First-principles data

compound, symmetry, case, observed, functional, result
VBC, P-6m2, "+2.4% biaxial strain in the (11-20) plane, other dimensions held", -, PBE, density of states within about 0.2 eV of the Fermi level 0.627 states/eV per atom; mean Fermi velocity 4.072 10⁵ m/s
ZrO₂, "Pca2₁, orthorhombic", uniaxial strain ε = +1.2% along [100], unstrained ZrO2 (Pca21): volume 11.28 Å³/atom (diffraction), LDA, volume 11.1 Å³/atom
Ga4InAs5, R3m, -, -, PET-OMAD-S (machine-learned potential), elastic constant C44 28.72 GPa
half-Heusler TaFeSb, -, uniaxial strain ε = +3% along [110], unstrained TaFeSb (F-43m): band gap 0.53 eV (room-temperature FTIR reflectance), GW (G₀W₀@PBE), calculated band gap 0.50 eV